Calculated properties

We ran LDA on Cd2HgTe3 (100) in Pmn21 (film 9.2 angstroms in thickness) and found that its ionisation energy is 5.36 eV. We ran TASK on InGa3Al2As6 (100) in C2 (film 18.2 angstroms in thickness) and found that its ionisation energy is 5.36 eV. We ran HISS on Cs2AgCl (001) in Cmcm (film 9.8 angstroms in thickness) and found that its ionisation energy is 1.97 eV. When Bi2O2Se (100) in C2/c (film 4.1 angstroms in thickness) is calculated with PBEsol, the ionisation energy is 4.56 eV. As measured, Bi2O2Se (I4/mmm) has an ionisation energy of 5.1 eV (n-type, valence band level). When the (100) surface of Sr2MgBi2 in Cmc21 (7.3 Å film) is calculated with HSE06, the ionisation energy is 3.98 eV. We ran PBEsol on LaCN2F (110) in P21/m (film 12.6 angstroms in thickness) and found that its ionisation energy is 5.38 eV. We ran HSE06 on Cu2GaAsSe4 (100) in I-42m (film 5.7 angstroms in thickness) and found that its ionisation energy is 6.38 eV. When an atomically thin sheet of Sc2Se3 in R-3m (number of layers: 2) is calculated with sX-LDA, the ionisation energy is 7.09 eV. When a sheet of ZrS2 in R-3m (5 layers) is calculated with r2SCAN+D3(BJ), the ionisation energy is 6.66 eV. As measured, ZrS2 (P-3m1) has an ionisation energy of 6.9 eV (single crystal, (001) face, photoemission threshold). When Mg2Zn2Se3Te (010) in Cm (film 4.2 angstroms in thickness) is calculated with HSE06, the ionisation energy is 6.56 eV. We ran r2SCAN+D3(BJ)-ATM on the (010) surface of Fr2Tl3I5 in C2/m (10.1 Å film) and found that its ionisation energy is 4.90 eV. We ran r2SCAN on In2PAs (110) in Pca21 (film 10.3 angstroms in thickness) and found that its ionisation energy is 4.85 eV. When the (11-20) surface of MgCuP in P63mc (5.9 Å film) is calculated with HSE12s (remark: doubtful: the cells may differ in a second way, such as a distortion that only some of them made, so their differences needn't come from the stated change), the ionisation energy is 5.19 eV. We ran PBEsol on K2NiF4-type Sr2TiO4 (100) (film 3.9 angstroms in thickness) and found that its ionisation energy is 4.27 eV. We ran PBEsol on CoAs2O6 (10-11) in P-31m (film 6.1 angstroms in thickness) (remark: not the ground state) and found that its ionisation energy is 6.04 eV. We ran r2SCAN on CsBr (11-20) in P63/mmc (film 12.4 angstroms in thickness) and found that its ionisation energy is 5.29 eV. In the lab, CsBr (Pm-3m) shows an ionisation energy of 7.29 eV (photoelectric threshold). When AuGaTe3 (010) in P-1 (film 6.4 angstroms in thickness) is calculated with HSE06, the ionisation energy is 4.77 eV. When the (100) surface of Pb3S2Se in Immm (8.4 Å film) is calculated with PBEsol, the ionisation energy is 4.63 eV. When CuInO3 (11-20) in R3m (film 10.2 angstroms in thickness) is calculated with OFR2 (remark: doubtful: the cells may differ in a second way, such as a distortion that only some of them made, so their differences needn't come from the stated change), the ionisation energy is 5.78 eV. When Cd3ZnSe3Te (010) in Cm (film 6.4 angstroms in thickness) is calculated with PBEsol, the ionisation energy is 5.70 eV. When PbGe2F6 (010) in C2/m (film 10.4 angstroms in thickness) is calculated with HISS+SOC, the ionisation energy is 6.98 eV. We ran PBEsol on the (100) surface of Cd3Zn2S3Te2 in I-4m2 (6.3 Å film) and found that its ionisation energy is 5.15 eV. We ran rMS-RPBEl on PtSbAs (001) in P213 (film 6.2 angstroms in thickness) and found that its ionisation energy is 4.77 eV. When CsBr3 (010) in Pnma (film 9.8 angstroms in thickness) is calculated with HSE06, the ionisation energy is 6.85 eV.